{"formula": "Cd4ZnSTe4", "sg": "Cm, No. 8", "xc": "hybrid DFT (HSE06)", "calculated widest DOS gap near the Fermi level E_F [eV]": 1.173, "calculated energy gap between occupied and unoccupied states [eV]": 1.173}
{"formula": "FeWO4Cl", "sg": "P4/nmm, No. 129", "case": "neutral native chlorine interstitial (Cl_i), 28-atom cell", "xc": "DD-RSH-CAM", "remark": "not the ground state; doubtful", "calculated widest DOS gap near the Fermi level E_F [eV]": 2.998}
{"formula": "TlCr5S8", "sg": "C2/m, No. 12", "xc": "B3LYP", "remark": "not the ground state", "calculated widest DOS gap near the Fermi level E_F [eV]": 1.945, "calculated energy gap between occupied and unoccupied states [eV]": 1.945, "largest local spin magnetic moment μ_spin [μB]": 2.928}
{"formula": "Ca3Lu4O9", "sg": "R3, No. 146", "case": "neutral lutetium monovacancy (V_Lu) (site 1 of 4), 32-atom cell", "xc": "hybrid DFT (HSE06)", "calculated widest DOS gap near the Fermi level E_F [eV]": 4.556, "calculated energy gap between occupied and unoccupied states [eV]": 0.189, "total magnetic moment per cell [μB]": 3, "largest local spin magnetic moment μ_spin [μB]": 0.597}
{"formula": "Mg3Nb6O11", "sg": "P-3m1", "case": "Lu substituting for Mg (6-fold site), 1 in 6", "xc": "hybrid DFT (HSE06)", "calculated widest DOS gap near the Fermi level E_F [eV]": 0.996, "calculated energy gap between occupied and unoccupied states [eV]": 0.000}
{"formula": "Ti3Si5C8", "sg": "Pm, No. 6", "case": "phosphorus dopant on a carbon site (P_C) (site 3 of 8), 1 in 16", "xc": "hybrid DFT (HSE06)", "calculated widest DOS gap near the Fermi level E_F [eV]": 0.446, "calculated energy gap between occupied and unoccupied states [eV]": 0.380, "total magnetic moment per cell [μB]": 1, "largest local spin magnetic moment μ_spin [μB]": 0.270}
{"formula": "powellite (CaMoO4)", "case": "vanadium dopant on a calcium site, 1 in 8", "xc": "r²SCANh", "calculated widest DOS gap near the Fermi level E_F [eV]": 2.318, "calculated energy gap between occupied and unoccupied states [eV]": 1.902, "total magnetic moment per cell [μB]": 3, "largest local spin magnetic moment μ_spin [μB]": 2.354, "experimental value": "undoped CaMoO4 (I41/a): band gap = 3.87 eV (powder, optical band gap)"}
{"formula": "W3MoS2Se6", "sg": "Cm, No. 8", "xc": "r²SCAN+D3(BJ)", "calculated widest DOS gap near the Fermi level E_F [eV]": 1.080, "calculated energy gap between occupied and unoccupied states [eV]": 1.080}